Calculated properties

Q: What does LDA give for theta-aluminium oxide in No. 12 (+0.8% biaxial strain parallel to (001))?
A: The electron band mass is 0.38 m₀.

Task: estimate the PBEsol result for In<sub>2</sub>NAs in No. 156.
Answer: cell length a 3.857 angstrom, cell parameter along the c axis 6.577 angstrom, D<sub>calc</sub> 6.243 g/cm^3 and avg. NN distance r<sub>NN</sub> 2.286 angstrom

Task: estimate the HSEsol result for K<sub>3</sub>Cu<sub>3</sub>As<sub>2</sub> in No. 166 (+1.5% biaxial strain parallel to (0001)).
Answer: calculated E<sub>g</sub> (direct) 2.066 eV

Task: estimate the PET-OMAD-S+D3(BJ) (machine-learned potential) result for ε-indium(II) selenide (under biaxial strain of +3% in the (0001) plane, other dimensions fixed) (remark: without LO-TO splitting).
Answer: maximum zone-center phonon frequency (no LO-TO splitting) 214 cm^-1
When unstrained InSe (P-6m2) is measured, the highest zone-centre phonon is 226 cm⁻¹ (Raman scattering).

Q: What does PBEsol give for Ag1 F6 Mn1 Rb2 in Fm-3m, #225 (-1.6% strain applied along the [111] axis)?
A: The cell length a is 8.564 angstrom, the D<sub>calc</sub> is 4.736 g/cm^3, the avg. NN distance r<sub>NN</sub> is 2.192 angstrom, the distance from rubidium to the closest atom in its first coordination shell is 2.999 angstrom, the longest center-to-vertex distance in the Rb coordination polyhedron is 3.056 angstrom and the average Poisson strain is 0.593 %.

Task: estimate the SevenNet-0+D3(BJ) (machine-learned potential) result for InAlPAs in No. 156 (+1% biaxial strain parallel to (0001)).
Answer: strain energy per atom 1.828 meV per atom and mean in-plane stress (negative in compression) 1.205 GPa

Task: estimate the MACE-MPA-0 (machine-learned potential) result for InAl<sub>2</sub>N<sub>3</sub> in No. 156 (at the lattice parameters of GaAl<sub>2</sub>N<sub>3</sub>).
Answer: compression modulus 248 GPa

Task: estimate the PET-OMAD-S (machine-learned potential) result for GeAs<sub>2</sub>S<sub>2</sub>Te<sub>2</sub> in No. 119.
Answer: cell volume per atom 24.0 Å³/atom

Task: estimate the PBEsol result for Zr2Si in I4/mcm (+4.5% biaxial strain in the (001) plane).
Answer: DOS near E<sub>F</sub> (about ±0.2 eV) 0.462 states/eV per atom, strain energy per atom 59.16 meV per atom and mean in-plane stress (negative in compression) 10.75 GPa

Task: estimate the GW (G0W0@PBE) result for rock-salt strontium monotelluride (-1.2% uniaxial deformation along [001]).
Answer: calculated bandgap energy 2.90 eV
Measurements on unstrained SrTe (Fm-3m) find a smallest direct gap of 3.6 eV (optical spectroscopy).

Q: What does LDA give for pyrochlore cadmium osmate?
A: The DOS near E<sub>F</sub> (about ±0.4 eV) is 0.554 states/eV per atom.

Q: What does PBEsol give for Mg3ZnO4 in C2/m?
A: The ΔE<sub>f</sub> is -2.47 eV per atom.

Q: What does PBEsol give for BST 50/50 in No. 99 (+1.6% strain along the [110] axis, no transverse cell relaxation) (remark: doubtful)?
A: The reciprocal of the direction-averaged inverse hole effective mass is 1.173 m₀.

Q: What does RPBE give for Mg<sub>3</sub>Cd in No. 221 (+2.4% uniaxial deformation along [001])?
A: The DOS near E<sub>F</sub> (about ±0.2 eV) is 0.424 states/eV per atom, the ⟨v<sub>F</sub>⟩ is 10.48 10⁵ m/s, the strain energy per atom is 1.956 meV per atom and the uniaxial stress (+ tensile, − compressive) is 0.924 GPa.

Task: estimate the PBE result for LuYCo<sub>4</sub> in No. 216 (+1% uniaxial deformation along [110]).
Answer: D<sub>calc</sub> 9.193 g/cm^3, avg. NN distance r<sub>NN</sub> 2.646 angstrom, distance from yttrium to the closest atom in its first coordination shell 2.933 angstrom, longest center-to-vertex distance in the Y coordination polyhedron 3.089 angstrom and average Poisson strain -0.373 %

Task: estimate the r2SCAN0 result for MgSnTa<sub>2</sub>O<sub>8</sub> in No. 38.
Answer: calculated bandgap energy 4.71 eV

Q: What does PBEsol give for In<sub>4</sub>AsSb<sub>3</sub> in No. 156?
A: The calculated bandgap energy is 0.00 eV.

Task: estimate the PBE result for HfSn3O8 in Pmmm (+2.25% shear strain between [100] and [001]).
Answer: strain energy per atom 1.736 meV per atom and σ<sub>shear</sub> 1.948 GPa

Task: estimate the PBEsol result for InGe<sub>2</sub>NbO<sub>6</sub> in No. 123.
Answer: lowest q = 0 optical phonon frequency ν<sub>opt</sub> (minus sign if imaginary) -298.1 cm^-1

Q: What does r2SCAN give for B2 TiPt in Pm-3m (remark: without LO-TO splitting)?
A: The maximum zone-center phonon frequency (no LO-TO splitting) is 143 cm^-1.

Q: What does PBE give for Ni<sub>3</sub>CdGe<sub>4</sub>O<sub>8</sub> in No. 6 (remark: not the ground state)?
A: The cell volume per atom is 14.3 Å³/atom.

Task: estimate the LDA result for SnSiNSb in No. 156 (at 2 GPa).
Answer: cell volume per atom 22.6 Å³/atom

Task: estimate the PBEsol result for Sn<sub>3</sub>GeSi<sub>2</sub>N<sub>8</sub> in No. 6 (+1.5% biaxial strain parallel to (001)).
Answer: strain energy per atom 3.726 meV per atom and mean in-plane stress (negative in compression) 3.040 GPa

Q: What does LAK give for Cr2WMoN4 in Cm (+2.4% biaxial strain in the (100) plane)?
A: The cell volume per atom is 9.8 Å³/atom.

Q: What does optB86b-vdW+U give for Mg<sub>2</sub>SSe in No. 160 (remark: doubtful)?
A: The reciprocal of the direction-averaged inverse hole effective mass is 0.586 m₀.

Task: estimate the PBEsol result for Ba<sub>3</sub>Ti<sub>2</sub>O<sub>7</sub> in No. 42 (+2% biaxial strain parallel to (001)).
Answer: cell volume per atom 14.4 Å³/atom

Task: estimate the PBE+U result for FeZn<sub>3</sub>Ge<sub>2</sub>O<sub>8</sub> in No. 14.
Answer: cell length a 5.041 angstrom, b-axis lattice constant 10.55 angstrom, cell parameter along the c axis 7.925 angstrom and conventional-cell β 128.9 degrees

Task: estimate the PBE result for lonsdaleite-type elemental tin.
Answer: cell volume per atom 36.4 Å³/atom
Measurements on Sn (I41/amd) find a volume of 27.05 Å³/atom (diffraction).

Task: estimate the PBE+D3(BJ) result for indium metaphosphate in No. 9 (-0.8% biaxial strain parallel to (001)).
Answer: electron band mass 0.64 m₀

Q: What does MACE-MPA-0 (machine-learned potential) give for La<sub>2</sub>GaAlS<sub>6</sub> in No. 12 (remark: without LO-TO splitting)?
A: The maximum zone-center phonon frequency (no LO-TO splitting) is 334 cm^-1.

Q: What does LDA give for an atomically thin sheet of tantalum(IV) sulfide?
A: The lowest q = 0 optical phonon frequency ν<sub>opt</sub> (minus sign if imaginary) is 228.5 cm^-1.

Q: What does PBE give for Co<sub>3</sub>NiSi<sub>4</sub> in No. 146 (-1.2% uniaxial deformation along [0001])?
A: The calculated bandgap energy is 0.00 eV.